First-principles data

Mo3 Ni1 Ru2 (P-6m2, no. 187)
functional: vdW-DF-C09
theoretical bandgap: 0.0 eV

Nb3 Pt4 Si4 W1 (Pm, no. 6)
functional: PET-OMat-S (machine-learned potential)
K0: 218 GPa

N1 Ti2 Zn1 (Cmcm, no. 63)
functional: PET-OMat-S (machine-learned potential)
ΔEf: -1.1 eV per atom

As1 Ca1 (Fm-3m, no. 225)
functional: r2SCAN
ΔEf: -0.9 eV per atom

VS (Pnma), -2.4% biaxial strain in the (010) plane
functional: r2SCAN
volume: 13 A^3/atom
lab value: unstrained VS (Pnma): volume = 14.11 Å³/atom (diffraction)

YLuO3 (Pnma)
functional: PBE0
theoretical lowest direct band-gap energy E_dir: 6.815 eV

Mn1 Nb1 S4 (P2/m, no. 10)
functional: r2SCAN+D3(BJ)
net spin moment: 0.6 μB per atom

Ag1 S1 Sc1 Te1 (I212121, no. 24)
functional: HSE03
theoretical lowest direct band-gap energy E_dir: 2.057 eV

Ag1 Al4 Li3 O8 (R-3m, no. 166)
functional: DD-RSH-CAM
theoretical bandgap: 7.0 eV

H8NC3Cl (P21/c), +2.4% uniaxial strain along [010], other dimensions held
functional: PBEsol
mh* (harmonic average over directions): 3.041 m_e
strain-induced change in total energy: 0.314 meV per atom
stress along the uniaxial loading direction (positive for tension): 0.470 GPa

Hf3 N6 Sc2 Y1 (C2/m, no. 12), biaxially strained by +3% in the (010) plane
functional: r2SCAN
distance from nitrogen to the furthest atom in its first coordination sphere: 2.436 Å
perpendicular strain ε⊥ along the (010) normal: -1.407 %

Cd1 Pb1 Se4 Sn2 (Cccm, no. 66)
functional: LDA
theoretical bandgap: 0.0 eV

B1 C2 Fe3 Sc6 Zn3 (C2/m, no. 12)
functional: r2SCAN
lattice constant a: 9.754 Å
cell parameter along the b axis: 6.473 Å
unit cell dimension c: 7.434 Å
mass density: 4.836 g/cm³
mean nearest-neighbour distance: 2.217 Å
cell angle beta (conventional cell): 102.1 deg

Bi1 Sb1 Te3, 2D form, uniaxial strain εxx = +2%, x ∥ shortest lattice vector
functional: PBEsol+D3(BJ)
ionization potential: 5.2 eV

As1 O2 (Pmna, no. 53), P = 4.5 GPa
functional: rev-vdW-DF2
volume: 13 A^3/atom
lab value: As1 O2 (Pnma) at ambient pressure: volume = 13.63 Å³/atom (diffraction)

KTaO3 (Cmmm)
functional: EV93
remark: doubtful
mh* (harmonic average over directions): 2.283 m_e